{"compound": "tetragonal Ba2 H1 Hf1 Lu1 O5", "space_group": "No. 123", "method": "r²SCAN+U ΔSCF, scaled to measurement", "estimated position of the lowest-energy 4f–5d absorption of trivalent cerium [eV]": 1.94}
{"compound": "orthorhombic Al1 Mg2 N3 Sr1", "space_group": "No. 58", "method": "r²SCAN+U ΔSCF, scaled to measurement", "estimated position of the lowest-energy 4f–5d absorption of trivalent cerium [eV]": 1.48}
{"compound": "cubic B3 Ca4 Li1 N6", "space_group": "No. 229", "method": "PBEsol ΔSCF, scaled to measurement", "estimated position of the lowest-energy 4f–5d absorption of trivalent cerium [eV]": 2.65}
{"compound": "monoclinic Al1 Ca1 Hf1 La1 O6", "space_group": "No. 4", "method": "r²SCAN+U ΔSCF, scaled to measurement", "estimated position of the lowest-energy 4f–5d absorption of trivalent cerium [eV]": 4.14}
{"compound": "δ′-strontium metasilicate", "space_group": "No. 14", "method": "r²SCAN+U ΔSCF, scaled to measurement", "estimated position of the lowest-energy 4f–5d absorption of trivalent cerium [eV]": 3.78}
{"compound": "monoclinic Ca1 Li4 N6 Si2 Sr2", "space_group": "No. 8", "method": "PBEsol ΔSCF, scaled to measurement", "estimated position of the lowest-energy 4f–5d absorption of trivalent cerium [eV]": 1.79}
{"compound": "rhombohedral Lu1 O6 Sc1 Sr3", "space_group": "No. 167", "method": "PBEsol ΔSCF, scaled to measurement", "estimated position of the lowest-energy 4f–5d absorption of trivalent cerium [eV]": 1.96}
{"compound": "Cs2LuYSi2S8", "space_group": "C2", "method": "PBEsol ΔSCF, scaled to measurement", "estimated position of the lowest-energy 4f–5d absorption of trivalent cerium [eV]": 2.85}
{"compound": "monoclinic Ba2 Ca3 N6 Si2", "space_group": "No. 15", "method": "r²SCAN+U ΔSCF, scaled to measurement", "estimated position of the lowest-energy 4f–5d absorption of trivalent cerium [eV]": 1.67}
{"compound": "BaSr2SiO5", "space_group": "I4/mcm", "method": "PBEsol ΔSCF, scaled to measurement", "estimated position of the lowest-energy 4f–5d absorption of trivalent cerium [eV]": 2.90}
{"compound": "tetragonal Ca1 Gd2 Mg2 O12 Si3", "space_group": "No. 142", "method": "r²SCAN+U ΔSCF, scaled to measurement", "estimated position of the lowest-energy 4f–5d absorption of trivalent cerium [eV]": 2.39}
{"compound": "rhombohedral Cs1 Lu4 O8 Rb3", "space_group": "No. 166", "method": "r²SCAN+U ΔSCF, scaled to measurement", "estimated position of the lowest-energy 4f–5d absorption of trivalent cerium [eV]": 2.09}
{"compound": "monoclinic Mg8 N8 Na1 Sr2 Y1", "space_group": "No. 12", "method": "r²SCAN+U ΔSCF, scaled to measurement", "estimated position of the lowest-energy 4f–5d absorption of trivalent cerium [eV]": 1.96}
{"compound": "CaAl2O4", "space_group": "P21/m", "method": "PBEsol ΔSCF, scaled to measurement", "estimated position of the lowest-energy 4f–5d absorption of trivalent cerium [eV]": 3.41}
{"compound": "triclinic Ca1 La5 N21 O1 Si12", "space_group": "No. 1", "system": "site: La1", "method": "PBEsol ΔSCF, scaled to measurement", "estimated position of the lowest-energy 4f–5d absorption of trivalent cerium [eV]": 2.75}
{"compound": "monoclinic Ba1 Br6 Cs2 Sr1", "space_group": "No. 14", "method": "PBEsol ΔSCF, scaled to measurement", "estimated position of the lowest-energy 4f–5d absorption of trivalent cerium [eV]": 3.73}